Calculated properties

crystal  space group  system  expt.  functional  remark  result
Cd$_{2}$Hg$_{3}$SeTe$_{4}$(100) slab  Imm2, no. 44  film thickness 6.8 Å  -  DFT-PBEsol  -  avg. NN distance r$_{NN}$ 2.720 angstrom; film thickness t from the outermost nuclear positions 4.994 angstrom; shortest interatomic distance d$_{min}$ 2.612 angstrom
InGaAs$_{2}$(11$\bar{2}$0) slab  P3m1, no. 156  film thickness 4.2 Å  -  PET-OMat-S (machine-learned potential)  -  surface formation energy 0.35 J/m2
In$_{2}$Si$_{2}$O$_{7}$(110) slab  C2/m, no. 12  film thickness 15.7 Å  -  rSCAN  -  EA 4.92 eV
naquite (FeSi)  -  (001) slab, film thickness 6.7 Å  -  r²SCAN+rVV10  doubtful  surface formation energy 3.02 J/m2
Na$_{4}$ZrCO$_{6}$(100) slab  C2, no. 5  film thickness 4.7 Å  -  DFT-PBE  -  EA 1.71 eV
WMoSe3Te  Pmn21  sheet, 2 layers  -  PBE+D3(BJ)  -  avg. NN distance r$_{NN}$ 2.564 angstrom; thickness excluding van der Waals radii 10.13 angstrom; mean interlayer distance 6.560 angstrom
HfTiSi$_{4}$(110) slab  F222, no. 22  film thickness 8.4 Å  -  DFT-PBEsol  -  surface formation energy 2.39 J/m2
HfS3  P21/m  -  -  MACE-MPA-0+D3(BJ) (machine-learned potential)  -  ΔH$_{f}$ -1.38 eV/atom
HfZrTi2Se8  P2/m  -  -  PBE+D3(BJ)  -  lattice parameter a 5.933 angstrom; b-axis length 3.609 angstrom; cell length c 12.51 angstrom; mass per unit volume 6.184 g/cm³; avg. NN distance r$_{NN}$ 2.584 angstrom; cell angle beta (conventional cell) 90.10 degrees
NbWMoS$_{6}$  Cm, no. 8  two-dimensional structure, 1L nanosheet  -  PBE+D3(BJ)  -  N(E) within ~0.2 eV of E$_{F}$ 0.376 states/eV per atom
Co$_{2}$PdNiGe$_{4}$  Pm, no. 6  $\mathrm{Cu_{Co}}$ defect (6-fold site), dopant: Cu, 12.5%  -  DFT-PBE  -  N(E) within ~0.4 eV of E$_{F}$ 0.363 states/eV per atom
2H-MoTe$_{2}$  P6$_{3}$/mmc, no. 194  two-dimensional structure, 1L nanosheet  MoTe2 (P63/mmc): electron affinity = 4.14 eV (film, 5.6 nm, UPS valence edge combined with the Tauc gap)  r²SCAN+rVV10  -  EA 3.90 eV
C  R-3m  sheet, 5 layers  C (graphene, P6/mmm): electron affinity = 4.57 eV (monolayer graphene, nominal value)  rev-vdW-DF2  -  EA 4.46 eV
W$_{2}$Si$_{3}$Ge(010) slab  Amm2, no. 38  film thickness 4.6 Å  -  DFT (LDA)  doubtful  N(E) within ~0.2 eV of E$_{F}$ 0.735 states/eV per atom
CuPt-ordered GaAlAs$_{2}$(11$\bar{2}$0) slab  -  film thickness 8.0 Å  -  DFT-PBEsol  -  surface formation energy 0.74 J/m2
ZrTi$_{2}$Ga$_{4}$  I4/mmm, no. 139  $\mathrm{V_{Ga}}^{×}$ defect, supercell size: 28 atoms, reference: pure elements  -  PET-MAD-S 1.6 (machine-learned potential)  -  formation enthalpy 2.39 eV
A-type Y2O3  P-3m1  -  Y2O3 (Ia-3): band gap = 5.6 eV (approximate)  DFT-HSE06  -  calculated maximum gap around the Fermi energy 5.771 eV; calculated energy separation between the highest filled and lowest empty states 5.771 eV
Sr$_{2}$SeS  P4/mmm, no. 123  -  -  PBEsol+D3(BJ)  -  average high-frequency dielectric constant 5.016; polarization-averaged long-wavelength refractive index 2.240; linear birefringence (e-ray index minus o-ray index) -0.003
HfTiN(100) slab  Pmn2$_{1}$, no. 31  film thickness 4.7 Å  -  DFT-PBE  -  surface formation energy 2.34 J/m2
BiSbSe$_{2}$Te  R3m, no. 160  two-dimensional structure, 2L  -  PBE+D3(BJ)  doubtful  EA 4.26 eV
TiO  P-62m  -  -  DFT-PBE  -  N(E) within ~0.4 eV of E$_{F}$ 0.204 states/eV per atom
β-MoNi$_{4}$(110) slab  -  film thickness 12.2 Å  -  DFT-PBE  -  avg. NN distance r$_{NN}$ 2.494 angstrom; film thickness t from the outermost nuclear positions 11.11 angstrom; shortest interatomic distance d$_{min}$ 2.465 angstrom
In$_{8}$AlGaAs$_{10}$  Pm, no. 6  -  -  PET-MAD-S 1.6 (machine-learned potential)  -  Hill-averaged shear modulus G$_{H}$ 26.70 GPa; E$_{VRH}$ 69.32 GPa; ω$_{max}$(Γ) of the simulation cell 348.5 cm⁻¹; mixing energy relative to In$_{4}$GaAs$_{5}$ and In$_{4}$AlAs$_{5}$ in the R3m structure 0.562 meV/atom
Cr$_{2}$GaC MAX phase(10$\bar{1}$0) slab  -  film thickness 7.4 Å  -  DFT-r2SCAN  -  N(E) within ~0.2 eV of E$_{F}$ 0.587 states/eV per atom; spin polarization near the Fermi level 11.83 %; largest atomic spin magnetic moment 2.281 μ_B
δ3-MoN  -  $\mathrm{Cl_{N}}$ defect (site 2 of 2), 1 in every 16 substituted  -  DFT-PBEsol  doubtful: it includes the strain energy of another functional's geometry  substitutional energy 3.81 eV
InAlN$_{2}$  Cm, no. 8  $\mathrm{H_{i}}^{×}$ defect, 32-atom supercell, +1% in-plane biaxial strain, (10$\bar{1}$0)-oriented in the ordered crystal's frame, pure-element reservoirs  -  DFT-PBEsol  -  formation enthalpy 1.29 eV
alpha-Si$_{3}$N$_{4}$  -  $\mathrm{V_{N}}^{×}$ defect (site 4 of 4), cell size N$_{atoms}$ = 28  undoped Si3N4 (P31c): optical gap = 5.6 eV (powder, diffuse reflectance edge)  DFT-HSE06  -  calculated maximum gap around the Fermi energy 3.585 eV; calculated energy separation between the highest filled and lowest empty states 0.000 eV; net spin magnetic moment per cell 1 μ_B; largest atomic spin magnetic moment 0.116 μ_B
WMo  Cmmm  (010) surface, 4.5 Å film  -  MACE-MPA-0 (machine-learned potential)  -  surface formation energy 2.82 J/m2
In$_{6}$P$_{3}$As$_{2}$Sb  P3m1, no. 156  $\mathrm{Sn_{As}}$ defect (site 2 of 2), 1 in every 6 substituted  -  DFT-PBE  doubtful  net spin magnetic moment per cell 0.000 μ_B; largest atomic spin magnetic moment 0.000 μ_B
wurtzite InAs  P63mc  (10-10) surface, 3.7 Å film  InAs (F-43m): ionisation energy = 5.3 eV (photoemission threshold)  RPBE  -  IP 4.83 eV
Ti$_{4}$O$_{5}$(100) slab  I4/m, no. 87  film thickness 9.9 Å  -  r²SCAN+D3(BJ)-ATM  -  N(E) within ~0.2 eV of E$_{F}$ 0.294 states/eV per atom
fcc Cs(110) slab  -  film thickness 13.4 Å  -  DFT-PBEsol  -  N(E) within ~0.2 eV of E$_{F}$ 1.183 states/eV per atom